hexagonal LaBr3 in P63/m, Cl atom occupying a Br lattice site (Cl_Br), substitution level 1/18 by evGW@r2SCAN -> theoretical widest gap near the Fermi level 6.782 eV, theoretical gap between filled and empty levels 6.782 eV; vs measured: undoped LaBr3 (P63/m): band gap 5.9 eV